DFT results

Nb2SrBaO6 (#225); GGA-PBEsol; energy of formation: -2.95 eV per atom
AlGa2InSb4 (#160), under biaxial strain of +1% in the (11-20) plane; GGA-PBE; energy relative to the unstrained cell: 1.601 meV/atom; mean in-plane stress, positive in tension: 0.851 GPa
InVO4 (P-421m); GGA-PBEsol; volume: 11.3 Å³ per atom [lab value: InVO4 (Cmcm): volume = 13.53 Å³/atom (diffraction)]
NiCoFe2 (#123); PET-OMat-S (machine-learned potential); elastic constant C11: 144.3 GPa; elastic constant C12: 166.1 GPa; elastic constant C13: 110.7 GPa; elastic constant C33: 222.7 GPa; elastic constant C44: 98.05 GPa
Al3Ga3P5Sb (#156), with the lattice vectors of Ga3Al3As5Sb; GGA-PBE; calculated band gap: 0.00 eV
GaInCo3O6 (#8); PBE+U; lattice constant a: 5.803 Å; lattice constant b: 3.351 Å; lattice constant c: 13.93 Å; β of the conventional cell: 98.00 °
InTe (C2/m), -3% biaxial strain in the (001) plane; PBE+D3(BJ) (remark: without LO-TO splitting); top optical phonon: 195 cm⁻¹
LaTaO4 (lanthanum tantalate) (#36); MACE-MPA-0 (machine-learned potential); volume: 14.1 Å³ per atom [lab value: volume = 13.70 Å³/atom (diffraction)]
Bi2SeTe2, sheet; GGA-PBE; energy of formation: -0.27 eV per atom
Ge2ZrHfO6 (P4/mmm); GGA-PBEsol (remark: doubtful); mean electron mass: 0.27 electron masses
ZnCdS2 (#156), under biaxial strain of +2% in the (0001) plane; PBE+U; calculated band gap: 1.52 eV
PtMnTe2 (#164); GGA-PBE; energy of formation: -0.13 eV per atom
HfSiO4 (hafnium silicate) (#65); GW (G₀W₀@PBE); calculated smallest direct gap: 3.860 eV
CrWO6 (#99); GGA-PBE; density: 4.958 g/cm³; mean distance to the nearest neighbour: 1.732 Å; lattice constant a: 5.134 Å; lattice constant c: 4.216 Å; mean distance from the Cr site to its 5 nearest neighbours: 1.756 Å
SnPb8SiGe2 (#139); DFT-LDA; bulk modulus: 49 GPa
ZrMoN2 (#194); r²SCAN; density: 8.110 g/cm³; mean distance to the nearest neighbour: 2.195 Å; lattice constant a: 2.922 Å; lattice constant c: 11.92 Å; mean distance from the Zr site to its 6 nearest neighbours: 2.375 Å
Ti3HfC2N2 (#25), -1.5% axial strain in the [010] direction; GGA-PBEsol; density of states within about 0.2 eV of the Fermi level: 0.264 states/eV per atom; energy relative to the unstrained cell: 4.511 meV/atom; uniaxial stress, positive in tension: -9.382 GPa
TiSnPb2O6 (#123); r²SCAN; volume: 12.9 Å³ per atom
AlB2-type ScB2 (P6/mmm); r²SCAN; elastic constant C13: 66.02 GPa; elastic constant C33: 394.0 GPa; elastic constant C44: 188.2 GPa; Poisson's ratio (Hill average): 0.116; longitudinal speed of sound in a polycrystal: 11.30 km/s; transverse speed of sound in a polycrystal: 7.451 km/s
Al3PAsSb (P3m1); GGA-PBE; hole mass (harmonic mean over directions): 0.244 m_e
MoCrS4 (P-6m2), -1.2% biaxial strain in the (0001) plane; GGA-PBE; calculated band gap: 0.40 eV
Al3PAs2 (#44), with the lattice vectors of Ga3PAs2; PET-OMAD-S (machine-learned potential) (remark: without LO-TO splitting); top optical phonon: 419 cm⁻¹
ZnMg3O4 (#25), under biaxial strain of -1.5% in the (010) plane; GGA-PBEsol; lowest optical phonon at the zone centre (negative if imaginary): 88.42 cm⁻¹; mean electronic relative permittivity: 3.377; long-wavelength refractive index (mean over directions): 1.838
Sr3TiRuO7 (I4mm); SevenNet-0 (machine-learned potential); energy of formation: -2.56 eV per atom